Q: What does DFT (PBEsol) give for Bi substituting for Cd in stannite Cu2CdSiTe4 in I-42m (1 in 4) (remark: doubtful)?
A: The total spin moment per cell is 0.331 Bohr magnetons and the maximum spin magnetic moment on a single atom is 0.079 Bohr magnetons.

Q: What does DFT (PBEsol) give for Ge4 Hf1 Sc1(010) surface in Amm2 (5.7 Å thin film) (remark: doubtful: the cells may differ in a second way, such as a distortion that only some of them made, so their differences needn't come from the stated change)?
A: The workfunction is 4.41 eV.

Task: estimate the HSE06 hybrid DFT result for N replacing O (next to 1 Ti) in K2 O5 Ti2 in C2/m (1 of 20 replaced).
Answer: ΔE_sub 5.58 eV

Q: What does MACE-MPA-0 (machine-learned potential) give for the (101) surface of Ba3Cu2O6 in I4/mmm (11.5 Å film)?
A: The surface energy σ is 0.70 J/m^2.

Task: estimate the r2SCAN meta-GGA result for In1 Pd1(001) surface in P213 (5.2 Å thin film).
Answer: surface energy σ 0.96 J/m^2

Task: estimate the HSE06 hybrid DFT result for Nb2 W5(0001) surface in R-3m (6.4 Å thin film).
Answer: density of states within about 0.2 eV of the Fermi energy 0.757 states/eV per atom

Q: What does r2SCAN meta-GGA give for Nb replacing Ta in Al1 Ir1 Ta1 Tc1 in F-43m (12.5% Nb doping)?
A: The a-axis length is 6.198 angstrom, the average distance from the impurity site to the 8 nearest atoms is 2.687 angstrom and the ΔV/V (per-atom volumes) is 0.045 %.

Q: What does r2SCAN meta-GGA give for Ce1 Ni2 Si2(100) surface in I4/mmm (4.0 Å thin film) (remark: doubtful: the cells may be in different spin or electronic states, so their differences needn't come from the stated change)?
A: The density of states within about 0.2 eV of the Fermi energy is 1.589 states/eV per atom.

Task: estimate the r²SCAN+rVV10 result for ordered W1.5Mo0.5Cr(101) surface in P4/mmm (11.6 Å thin film).
Answer: workfunction 4.28 eV

Task: estimate the r²SCAN50 result for a neutral Sn-on-Si antisite defect in ordered Sn0.25Si0.25Ge0.5 in P-4m2 (periodic cell with 32 atoms).
Answer: calculated widest band gap in the vicinity of the Fermi level 2.369 eV and calculated gap between the highest occupied and lowest unoccupied levels 2.369 eV

Q: What does SevenNet-0 (machine-learned potential) give for In1 O4 W1 in Cmmm (remark: doubtful: it relaxed to a cell whose proportions differ from the given one's by over 8%)?
A: The bulk modulus B is 190 GPa.

Task: estimate the HSE06 hybrid DFT result for the (001) surface of SrNiSi in P213 (9.4 Å film).
Answer: calculated band gap E_g 0.00 eV

Q: What does rVV10 give for a neutral Hf monovacancy (site 1 of 2) in ordered Hf0.6Ti0.4Se2 in P-3m1 (periodic cell with 45 atoms)?
A: The density of states within about 0.4 eV of the Fermi energy is 0.430 states/eV per atom.

Task: estimate the PET-OMat-S+D3(BJ) (machine-learned potential) result for MgAl2S4 in I-42m.
Answer: average volume per atom 21.1 Å³/atom
When MgAl2S4 (Pnma) is measured, the volume is 19.10 Å³/atom (diffraction).

Q: What does HSE06 hybrid DFT give for a neutral Nb-on-Y antisite defect in Nb1 O4 Y1 in P2/c (periodic cell with 24 atoms)?
A: The calculated widest band gap in the vicinity of the Fermi level is 2.591 eV, the calculated gap between the highest occupied and lowest unoccupied levels is 1.479 eV, the total spin moment per cell is 2 Bohr magnetons and the maximum spin magnetic moment on a single atom is 0.621 Bohr magnetons.
Experiment gives undoped Nb1 O4 Y1 (C2/c) an optical gap of 4.3 eV (luminescence excitation spectrum).

Q: What does HISS give for Cu1 Ir1 Sc2 in Fm-3m?
A: The density of states within about 0.4 eV of the Fermi energy is 0.431 states/eV per atom.

Q: What does DFT (PBEsol) give for In1 Pd7(100) surface in I4/mmm (7.8 Å thin film)?
A: The surface energy σ is 1.77 J/m^2.

Task: estimate the r2SCAN meta-GGA result for eta-Ti3N2(11-20) surface (6.0 Å thin film).
Answer: mean distance to the closest neighbouring atom 1.975 angstrom, z_max − z_min of the slab's atomic positions 4.380 angstrom and minimum atomic pair distance r_min 1.887 angstrom

Q: What does DFT (PBEsol) give for a neutral Mg vacancy in MgTiPt6 in P4/mmm (32-atom cell, from the pure elements)?
A: The formation enthalpy is 3.44 eV.

Q: What does r2SCAN meta-GGA give for Cl substituting for Se in a sheet of Mg2SeI2 (1 in 9) (remark: doubtful)?
A: The total spin moment per cell is 0.500 Bohr magnetons and the maximum spin magnetic moment on a single atom is 0.016 Bohr magnetons.

Q: What does HSE06 hybrid DFT give for the (010) surface of Mg2La3Pt2AuIn in Amm2 (6.6 Å film)?
A: The density of states within about 0.2 eV of the Fermi energy is 0.605 states/eV per atom.

Task: estimate the DFT-LDA result for Sr1 Tl3(111) surface in Pm-3m (16.9 Å thin film) (remark: doubtful: it includes the strain energy of another functional's geometry).
Answer: surface energy σ 0.52 J/m^2

Q: What does DFT (PBEsol) give for a neutral Mg-on-In antisite defect in In2 Mg7 in P-31m (periodic cell with 27 atoms)?
A: The density of states within about 0.4 eV of the Fermi energy is 0.395 states/eV per atom.

Task: estimate the EAM (force field) result for Ag6 Au8 Pt1 in R-3.
Answer: shear modulus (VRH average) 20.86 GPa, Young's modulus (Voigt–Reuss–Hill average) 59.48 GPa, elastic modulus C11 175.4 GPa, elastic modulus C12 117.4 GPa, elastic modulus C13 109.1 GPa and elastic modulus C33 180.4 GPa

Q: What does r²SCAN+D3(BJ) give for O4 S3 Te1 Zr4 in I4mm?
A: The enthalpy of formation is -2.70 eV atom⁻¹.

Task: estimate the DFT (PBEsol) result for TaCo4Cu in F-43m.
Answer: density of states within about 0.4 eV of the Fermi energy 1.245 states/eV per atom, spin polarisation of the electronic states near the Fermi level -44.06 % and maximum spin magnetic moment on a single atom 0.764 Bohr magnetons

Task: estimate the DFT (PBEsol) result for a neutral Rh-on-Ge antisite defect (4-fold site) in Ge3 La2 Rh4 Zn1 in P-4m2 (30-atom cell, chemical potentials of the pure elements).
Answer: formation enthalpy 1.26 eV

Q: What does SG4 give for Cu9 Ge1 Zn2 in P4/mmm?
A: The density of states within about 0.4 eV of the Fermi energy is 0.293 states/eV per atom.

Task: estimate the SG4 result for As1 Cd1 Na1(001) surface in Pnma (4.0 Å thin film).
Answer: electron affinity (EA) 2.41 eV

Q: What does PET-OMat-S (machine-learned potential) give for Mg2 Mn1 S6 Sc2 in C2/m?
A: The shear modulus (VRH average) is 38.10 GPa, the Young's modulus (Voigt–Reuss–Hill average) is 93.65 GPa, the Poisson's ratio from the Hill-averaged bulk and shear moduli is 0.229, the longitudinal sound velocity v_l (polycrystalline) is 6.034 km/s, the transverse wave speed c_T in a polycrystalline solid is 3.576 km/s and the Debye temperature (elastic) is 437.7 K.

Q: What does r²SCAN+D4 give for the (100) surface of CdHg4Se2Te3 in I-4m2 (6.8 Å film)?
A: The calculated band gap E_g is 0.71 eV.

Q: What does HSE06 hybrid DFT give for Ni2 Si6 Ti1(10-10) surface in P-3m1 (9.6 Å thin film)?
A: The density of states within about 0.2 eV of the Fermi energy is 0.265 states/eV per atom.